{"formula": "AuNiSn", "case": "film, in (001) orientation,, around 12 Å in thickness", "xc": "LDA", "density of states within about 0.2 eV of the Fermi level [states/eV per atom]": 0.681}
{"formula": "wurtzite-derived beta-copper gallium oxide", "case": "neutral V_O center (site 1 of 2), cell size N_atoms = 32", "xc": "GGA-PBEsol", "mean outward shift of the defect site's first shell of neighbours [Å]": -0.250, "largest shift of a host atom [Å]": 0.933}
{"formula": "LaYO2I2", "sg": "Imma", "xc": "PBE+D3(BJ)", "static dielectric constant": 14}
{"formula": "beta-iron monoboride", "sg": "Pnma, no. 62", "xc": "optB86b-vdW", "calculated band gap [eV]": 0.0, "experiment": "band gap 0 eV (a metal, no gap)"}
{"formula": "zinc-blende Si0.5Ge0.5", "xc": "HSE", "calculated smallest direct gap [eV]": 2.184}
{"formula": "NbSi4W(100)", "sg": "C2/m, no. 12", "case": "t_film = 16.0 Å", "xc": "GGA-PBEsol", "surface energy [J/m²]": 2.4}
{"formula": "In5GaN6", "sg": "P31m", "xc": "PET-MAD-S 1.6 (machine-learned potential)", "formation energy [eV per atom]": -0.2}
{"formula": "manganese(II,III) oxide (Mn3O4)", "sg": "I4_1/amd, no. 141", "xc": "GGA-PBE", "remark": "not the ground state", "largest spin moment on one atom [μB]": 3.783, "experiment": "ordered moment 4.34 μB (hausmannite, for Mn, 4.7 K, tetrahedral A site)"}
{"formula": "In3Sb3Se2STe6", "case": "sheet", "xc": "HSE", "remark": "doubtful: it includes the strain energy of another functional's geometry", "energy of mixing from InSbSeTe2 and InSbSTe2 as such sheets [meV/atom]": -0.655}
{"formula": "Ge2SnTe3", "sg": "Cm, no. 8", "xc": "PET-OMat-S (machine-learned potential)", "formation energy [eV per atom]": -0.2}
{"formula": "wurtzite gallium arsenide(11-20)", "case": "t_film = 4.1 Å", "xc": "r²SCAN", "surface energy [J/m²]": 0.5, "experiment": "GaAs (F-43m): surface energy 0.76 J/m² (single crystal, (110) face, double cantilever beam)"}
{"formula": "ordered Ta1.5Nb1.5Ga2", "sg": "Amm2, no. 38", "xc": "GGA-PBEsol", "density of states within about 0.4 eV of the Fermi level [states/eV per atom]": 0.400}
{"formula": "MoSSe3Ta", "sg": "P3m1, no. 156", "case": "Br_S center, on 1 of 4 sublattice sites", "xc": "r²SCAN", "density of states within about 0.4 eV of the Fermi level [states/eV per atom]": 0.460}
{"formula": "C2PdRb2(11-20)", "sg": "P-3m1, no. 164", "case": "t_film = 10.9 Å", "xc": "PET-OMat-S (machine-learned potential)", "surface energy [J/m²]": 0.3}
{"formula": "ordered AlP0.6As0.4(11-20)", "sg": "R3m, no. 160", "case": "t_film = 5.9 Å", "xc": "GGA-PBE", "electron affinity [eV]": 5.1}
{"formula": "LiOH", "case": "neutral O vacancy in a sheet, 24-atom cell", "xc": "revPBE", "remark": "doubtful", "electron affinity [eV]": 1.6}
{"formula": "STeW", "case": "2D form", "xc": "GGA-PBEsol", "remark": "doubtful", "electron affinity [eV]": 4.5}
{"formula": "CrB-type calcium monosilicide(001)", "sg": "Cmcm, no. 63", "case": "t_film = 5.8 Å", "xc": "GGA-PBE", "work function [eV]": 3.5}
{"formula": "Bi2GaAlO6", "sg": "R3", "case": "Sn substituting for Bi (site 1 of 2), 1 in 8", "xc": "LDA", "net spin moment of the cell [μB]": 1, "largest spin moment on one atom [μB]": 0.157}
{"formula": "GaS", "sg": "R3m", "case": "sheet, 1 layer", "xc": "PBE+D3", "ionization energy [eV]": 6.1, "experiment": "GaS (P63/mmc): ionisation energy 6.5 eV (ultraviolet photoemission in ultrahigh vacuum)"}
{"formula": "boron arsenide (BAs)", "sg": "Fmm2, no. 42", "case": "2D form, 4 layers thick", "xc": "GGA-PBE", "calculated smallest direct gap [eV]": 0.523, "experiment": "bulk BAs (zinc blende, F-43m): smallest direct gap 4.12 eV (300 K, spectroscopic ellipsometry)"}
{"formula": "ordered Mo0.5W0.5N(11-20)", "sg": "P-6m2, no. 187", "case": "t_film = 8.5 Å", "xc": "rev-vdW-DF2", "remark": "doubtful: it includes the strain energy of another functional's geometry", "surface energy [J/m²]": 2.3}
{"formula": "AlInO3(11-20)", "sg": "R3c, no. 161", "case": "t_film = 5.2 Å", "xc": "GGA-PBE", "ionization energy [eV]": 6.4}
{"formula": "ordered GaP0.8As0.2", "sg": "R3m, no. 160", "xc": "MACE-MPA-0 (machine-learned potential)", "bulk modulus [GPa]": 79}
{"formula": "calcium iodide (CaI2)", "sg": "Pnnm, no. 58", "case": "(001) surface, t_film = 9.1 Å", "xc": "PBEsol+D3(BJ)", "calculated smallest direct gap [eV]": 3.664}
{"formula": "α-germanium monosulfide", "case": "2D form, 4 layers thick", "xc": "rev-vdW-DF2", "calculated smallest direct gap [eV]": 1.312, "experiment": "bulk GeS (Pnma): smallest direct gap 1.7 eV (single crystal, 20 K, photoreflectance)"}
{"formula": "ordered GeS0.5Se0.5", "sg": "P2_1/m, no. 11", "case": "2D form, 3 layers thick", "xc": "PBE0@PBE", "calculated smallest direct gap [eV]": 2.167, "experiment": "bulk GeS0.5Se0.5 (alloy, Pnma): smallest direct gap 1.38 eV (polarised absorption and photoreflectance)"}
{"formula": "B3GaIn2N3P3", "sg": "P31m, no. 157", "case": "neutral Ga_In center, cell size N_atoms = 36", "xc": "HSE06+D3(BJ)-ATM", "calculated widest gap near the Fermi level [eV]": 0.865, "calculated gap between filled and empty levels [eV]": 0.865}
{"formula": "Ga4Se3S", "sg": "P3m1", "xc": "PBE+D3(BJ)", "calculated widest gap near the Fermi level [eV]": 0.938, "calculated gap between filled and empty levels [eV]": 0.938}
{"formula": "magnesium metagermanate (MgGeO3)", "sg": "C2/m, no. 12", "xc": "GGA-PBE", "volume [Å³ per atom]": 11, "experiment": "MgGeO3 (C2/c): volume 10.88 Å³/atom (293 K, diffraction)"}
{"formula": "Ga2AsSb", "case": "(11-20) film, about 8 Å thick ({110} on the underlying cubic axes), with N for the outermost As", "xc": "HSEsol", "ionization energy [eV]": 4.9}
{"formula": "Ag5GaTa2", "sg": "P-4m2, no. 115", "xc": "GGA-PBE", "density [g/cm³]": 11.62, "mean distance to the nearest neighbour [Å]": 2.816, "lattice constant a [Å]": 4.646, "lattice constant c [Å]": 6.427, "mean distance from Ga to its 12 nearest neighbours [Å]": 2.957, "mean distance from Ag to its 12 nearest neighbours [Å]": 2.968}